First-principles data

We ran evGW0@r2SCAN on monoclinic La₃AgO₆ (P2/m) and found that its calculated band-gap energy is 2.87 eV.
When orthorhombic TaCuTe₅ (Cmcm) is calculated with r²SCAN (remark: doubtful), the near-Fermi-level density of states (DOS, window half-width ≈ 0.4 eV) is 0.393 states/eV per atom.
When cubic PdAuAgIn (F4̄3m) is calculated with GGA-PBEsol, the volume per atom is 17.0 A^3/atom.
When monoclinic MgVF₆ (C2/m) (-1% equibiaxial strain in (100)) is calculated with r²SCAN, the cell parameter a is 17.16 Å, the b is 5.392 Å, the unit cell dimension c is 7.423 Å, the crystal density is 3.040 g/cm^3, the mean nearest-neighbour distance is 1.822 Å and the minimum first-shell distance around F is 1.758 Å.
We ran AM05 on CoNi2CuSn4 (P3m1) (remark: doubtful: it includes the strain energy of another functional's geometry) and found that its heat of formation is -0.18 eV per atom.
We ran r2SCAN+D3(BJ) on orthorhombic C₂HCl₅ (Pnma) (+1.6% [001] uniaxial strain) and found that its volume per atom is 21.3 A^3/atom.
When scheelite-type LuVO₄ is calculated with r²SCAN, the cell parameter a is 4.983 Å, the unit cell dimension c is 11.01 Å, the crystal density is 7.046 g/cm^3, the mean nearest-neighbour distance is 1.825 Å, the minimum first-shell distance around V is 1.729 Å and the maximum distance from V to its first-shell neighbors is 1.729 Å. Experimentally, LuVO4 (zircon-type, I41/amd) has a density of 6.266 g/cm³ (single crystal, 296 K, X-ray density, single-crystal X-ray diffraction).
We ran HSE on trigonal Li₃YAs₂ (P3̄m1) (lattice parameters set to Li₃AcAs₂ values) and found that its calculated minimum direct energy gap is 1.894 eV and its orientationally averaged effective hole mass (harmonic average) is 0.295 m₀.
When Sr2ReRhO6 (R-3) is calculated with r²SCAN, the near-Fermi-level density of states (DOS, window half-width ≈ 0.2 eV) is 0.224 states/eV per atom, the spin polarization near the Fermi level is 85.98 % and the largest single-site spin moment (m_max) is 1.375 Bohr magnetons.
When tetragonal CuCo₂Ni (I4̄m2) is calculated with DFT-LDA, the heat of formation is 0.09 eV per atom.
We ran BEEF-vdW on tetragonal VTl₂F₄ (I4/mmm) and found that its near-Fermi-level density of states (DOS, window half-width ≈ 0.2 eV) is 0.248 states/eV per atom, its spin polarization near the Fermi level is 82.99 % and its largest single-site spin moment (m_max) is 2.615 Bohr magnetons.
We ran r2SCAN+D3(BJ) on monoclinic In₃GaSe₃S (Cm) (-1% equibiaxial strain in (100)) and found that its orientationally averaged effective hole mass (harmonic average) is 0.304 m₀, its ΔE vs. the undeformed cell is 1.777 meV per atom and its half-trace of the in-plane stress tensor (compression negative) is -0.996 GPa.
We ran PET-OMat-S (machine-learned potential) on Mn2Ni3AlS8 (R-3m) and found that its bulk elastic modulus is 55 GPa.
We ran r2SCAN+D3(BJ) on trigonal La₂PBr₂ (P3̄m1) and found that its near-Fermi-level density of states (DOS, window half-width ≈ 0.2 eV) is 0.343 states/eV per atom.
When Sr2SeI2 (R-3m) is calculated with BEEF-vdW, the volume per atom is 42.0 A^3/atom.
When tetragonal Lu₄CGa₂ (I4/mmm) is calculated with r2SCAN+D3(BJ)-ATM, the near-Fermi-level density of states (DOS, window half-width ≈ 0.2 eV) is 0.291 states/eV per atom.
When tetragonal LaFeSi (P4/nmm) is calculated with GGA-PBEsol, the near-Fermi-level density of states (DOS, window half-width ≈ 0.2 eV) is 0.904 states/eV per atom.
We ran r²SCAN on gaspéite (NiCO₃) (remark: not the ground state) and found that its cell parameter a is 4.598 Å, its unit cell dimension c is 14.61 Å, its crystal density is 4.422 g/cm^3, its mean nearest-neighbour distance is 1.444 Å, its minimum first-shell distance around Ni is 2.065 Å and its maximum distance from Ni to its first-shell neighbors is 2.065 Å. When it is measured, a = 4.598, c = 14.723 Å (calcite type, 299 K, X-ray diffraction) and the density is 4.39 g/cm³ (anhydrous).
We ran HSE06+D3(BJ) on monoclinic C₁₀H₂I₂O₂S₂ (P2₁/c) (pressure: 1.5 GPa) and found that its calculated band-gap energy is 1.40 eV.
We ran PET-OMat-S (machine-learned potential) on orthorhombic Ca₂IrPdZn (Imm2) and found that its heat of formation is -0.57 eV per atom.
When rhombohedral Mg₂Hg₂S₃Te (R3m) is calculated with GGA-PBEsol, the bulk elastic modulus is 51 GPa.
When CF5NS2 (P-1) is calculated with HSE06+D3 (remark: doubtful), the CBM effective mass is 4.43 m₀.
When rhombohedral CoNiGe₂Si₂ (R3m) (pressure: 5 GPa) is calculated with r²SCAN, the volume change is -3.019 %.
When Cu2MnSnS4 (Aem2) is calculated with HSE, the magnetic moment per atom is 0.62 μB per atom. Experiment gives Cu2MnSnS4 (I-42m) a saturation moment per atom of 0.5875 μB (in a saturating field, 1.4 K, vibrating-sample magnetometry).